DFT (r2SCAN) predicts that TaMn (Cmmm) has a theoretical energy band gap of 0.00 eV.

PET-OMat-S (machine-learned potential) gives CrMnSe2 (P-3m1) (remark: not the ground state) a GH of 27.27 GPa, a VRH Young's modulus of 65.79 GPa, a stiffness matrix element C11 of 76.01 GPa, a stiffness matrix element C12 of 23.09 GPa, a stiffness matrix element C13 of 20.04 GPa and a stiffness matrix element C33 of 60.05 GPa.

DFT (PBEsol) predicts that a neutral O vacancy (V_O) (site 1 of 3) in θ-alumina (C2/m) (periodic cell with 30 atoms) has an average outward displacement of the defect's nearest neighbors of -0.057 angstrom and a maximum atomic displacement in the host lattice of 0.215 angstrom.

HSE06@PBE predicts that W₄Se₇Te (P3m1) has a theoretical maximum gap around the Fermi energy of 1.113 eV and a theoretical occupied-unoccupied gap of 1.113 eV.

DFT (LDA) gives Ge substituting for Ga (next to 1 Ga, 1 S and 2 Te) in a sheet of Ga4Te2SeS (12.5% Ge) a work function φ of 3.98 eV.

DFT (PBEsol) gives the (001) facet of Ni₂PdSb₄ (C2/m) (10.6 Å thick) a mean nearest-neighbor separation of 2.553 angstrom, a separation of the film's two opposite outermost atomic planes of 8.801 angstrom and a smallest interatomic separation of 2.425 angstrom.

DFT (PBE) gives RhPt₂ (P3̄m1) (biaxial ε∥ = +1.5% in (0001) ∥ {111}_cubic) a DOS within ~0.4 eV of EF of 1.682 states/eV per atom.

MS2 gives a neutral Mn vacancy (V_Mn) in NaMnSb (P4/nmm) (periodic cell with 24 atoms) a net magnetic moment of the simulation cell (spin only) of 3 μ_B and a largest local spin magnetic moment μ_spin of 3.862 μ_B.

DFT (r2SCAN) predicts that Hf substituting for Ti (14-fold site) in Ti5Nb (P6/mmm) (1 in 30) has a unit-cell parameter a of 4.626 angstrom, a lattice constant c of 5.641 angstrom, a mean dopant-site bond length (CN = 14) of 3.029 angstrom and an atomic volume change ΔΩ/Ω0 of 0.919 %.

DFT (LDA) gives the (100) facet of InGa₂Sb₃ (I4̄m2) (4.4 Å thick) an electron affinity χ of 4.24 eV.

PBE+D3(BJ) predicts that a Sb atom occupying a S lattice site (Sb_S) in orthorhombic silicon disulfide (1/24 substitution) has a unit-cell parameter a of 5.332 angstrom, a lattice parameter b of 9.766 angstrom, a lattice constant c of 5.554 angstrom, a mean dopant-site bond length (CN = 2) of 2.566 angstrom and an atomic volume change ΔΩ/Ω0 of 1.806 %.

DFT (LDA) predicts that Ni2GeSi (Pmm2) has a lowest zone-center optical phonon frequency (negative if imaginary) of 143.8 1/cm.

DFT (PBE) gives the (11-20) surface of Cd4SeTe3 (R3m) (9.2 Å film) a theoretical energy band gap of 1.31 eV.

DFT (PBEsol) predicts that a Mn atom occupying a Ti lattice site (Mn_Ti) (site 3 of 3) in Ti₃Co₄Al₅ (Pm) (1/6 substitution) has a DOS within ~0.4 eV of EF of 0.728 states/eV per atom, a spin polarisation of the electronic states near the Fermi level of 0.01 %, a net magnetic moment of the simulation cell (spin only) of 3.602 μ_B and a largest local spin magnetic moment μ_spin of 2.724 μ_B.

DFT (PBE) predicts that an O atom occupying a F lattice site (O_F) in cubic perovskite potassium nickel trifluoride (Pm3̄m) (4.17% O doping) (remark: not the ground state; doubtful: the moment doesn't fit the electron count, so bands are partly filled on this k-mesh) has a net magnetic moment of the simulation cell (spin only) of 15.36 μ_B and a largest local spin magnetic moment μ_spin of 1.742 μ_B.

DFT (LDA) predicts that LaSiGeNbO₈ (I4̄m2) has a density of 5.367 g/cm3, a mean nearest-neighbor separation of 1.773 angstrom, a unit-cell parameter a of 6.860 angstrom, a lattice constant c of 6.056 angstrom, an average distance between Si and its 4 nearest neighbours of 1.622 angstrom and an average distance between Ge and its 4 nearest neighbours of 1.759 angstrom.

DFT (LDA) predicts that NbWS3Se (Cm) (remark: doubtful: it includes the strain energy of another functional's geometry) has a formation enthalpy of -1.10 eV per atom.

BLYP+D3 gives Sb₂Se₃ (antimony selenide) (Pnma) a cell volume per atom of 30.6 A^3/atom. Experimentally, it has a volume of 27.09 Å³/atom (diffraction).

HSE06@PBE gives the (110) facet of Li₂ClBr (P4/mmm) (5.3 Å thick) an electron affinity χ of 1.43 eV.

DFT (PBE) predicts that the (112̄0) facet of InGaNAs (P3m1) (5.6 Å thick) has a γ_surf of 0.07 J/m².

DFT (r2SCAN) predicts that the (110) facet of zinc blende SiGe (F4̄3m) (H-terminated 5.9 Å slab) has an ionization energy of 4.84 eV.

PET-OMAD-S (machine-learned potential) gives Li5Mg (P-6m2) a cell volume per atom of 20.6 A^3/atom.

DFT (PBEsol) gives the (101̄0) facet of wurtzite zinc oxide (P6₃mc) (8.5 Å thick) a γ_surf of 1.21 J/m².

rSCAN predicts that diamond cubic silicon (Fd3̄m) has a theoretical direct gap Eg,dir of 2.731 eV. As measured, it has a smallest direct gap of 3.4 eV (diamond, approximate).